At the LDA level, Ta2V4AsP5 (Cm) shows a computed energy gap of 0.00 eV.

At the HISS level, monoclinic In5BiS2Se2Te5 (Cm) shows a computed energy gap of 0.98 eV.

According to WC, rhombohedral RuIr4 (R-3m) has a computed energy gap of 0.00 eV.

According to HSE06+D3(BJ), rhombohedral MgNbI4 (R-3m) (at the lattice parameters of MgVI4) (remark: doubtful: a missing or small moment may come from starting with too little spin, or none) has a computed energy gap of 0.00 eV.

At the HSE06 level, trigonal calcium iron arsenide (CaFe2As2) (P-3m1) (remark: not the ground state) shows a computed energy gap of 0.00 eV.

According to HSE06, rhombohedral HgHfCl6 (R-3) has a computed energy gap of 3.37 eV.

According to PBEsol+DMFT, SrFePtP2 (I-4m2) has a computed energy gap of 0.00 eV.

According to HSE06, orthorhombic AuSi (Immm) (at the lattice parameters of CuSi) has a computed energy gap of 0.00 eV.

According to PBEsol+U+SOC, hexagonal CsZnP (P-6m2) has a computed energy gap of 0.71 eV.

According to DSH, Ba2Ag2S2Se (C2/m) has a computed energy gap of 2.53 eV.

According to TASK, monoclinic TlCdFBr2 (P2_1/m) ((001) in-plane biaxial strain of +0.5%) has a computed energy gap of 4.89 eV.

According to HISS, tetragonal Ba4GeP (P4/mmm) (+3.6% shear deformation between [110] and [001]) has a computed energy gap of 0.00 eV.

According to r²SCAN, orthorhombic CdPbPAs (I2_12_12_1) (at the lattice parameters of CdSnPAs) has a computed energy gap of 0.00 eV.

At the TASK level, Ca3La3Al2GaSi3 (C2) shows a computed energy gap of 0.00 eV.

According to PBEsol+DMFT, cubic Ni3AuIn4 (Im-3m) has a computed energy gap of 0.00 eV.

According to HSE06, tetragonal GaBP2 (P-4m2) (at 2 GPa) has a computed energy gap of 1.07 eV.

At the LDA level, monoclinic lanthanum diselenide (LaSe2) (P2_1/c) (remark: doubtful: the gap is so narrow that the bands may be crossed or inverted) shows a computed energy gap of 0.02 eV. Experiment gives LaSe2 (P21/c) a band gap of 1.06 eV (film, optical transmission).

According to HSE06, wurtzite zinc monoxide (P6_3mc) ((10-10) in-plane biaxial strain of +1.2%) has a computed energy gap of 2.44 eV. In experiments on unstrained ZnO (P63mc), the band gap is 3.37 eV (300 K).

At the GAM level, cubic Cu6InSn (Fm-3m) shows a computed energy gap of 0.00 eV.

According to HSE06, tetragonal LaTaPO (P4/nmm) has a computed energy gap of 0.00 eV.

At the HSE12+SOC level, Nb2WCN2 (Amm2) (+3% shear strain between [010] and [001]) shows a computed energy gap of 0.00 eV.

At the HSE06 level, trigonal Ga2Al2PN3 (P3m1) shows a computed energy gap of 0.00 eV.

At the r²SCAN level, LaRhAs (I41md) (-2.25% biaxial strain in the (001) plane, other dimensions held) shows a computed energy gap of 0.00 eV.

At the r2SCAN+D4 level, orthorhombic RbCuO (Cmcm) shows a computed energy gap of 1.24 eV.